Calculated properties

InAlP2 in I-42d / HSEsol / cell length a: 5.647 Å / c lattice constant: 11.257 Å
Zn2GeO4 in R-3 / BEEF-vdW / cell length a: 14.502 Å / c lattice constant: 9.699 Å; vs experiment: a = 14.27, c = 9.581 Å (diffraction)
orthorhombic Ba$_{3}$Er$_{2}$P$_{4}$S$_{16}$ in Pbcn / GGA-PBE / cell length a: 19.385 Å / lattice parameter b: 10.406 Å / c lattice constant: 12.734 Å; vs experiment: a = 19.078, b = 10.241, c = 12.568 Å (293 K, diffraction, on the paper's own axes)
orthorhombic Ag$_{5}$S$_{4}$Sb in Cmc2$_{1}$ / vdW-DF3-opt2 / cell length a: 7.808 Å / lattice parameter b: 12.304 Å / c lattice constant: 8.573 Å; vs experiment: a = 7.833, b = 12.458, c = 8.527 Å (single crystal, 293 K, single-crystal X-ray diffraction, on the paper's own axes)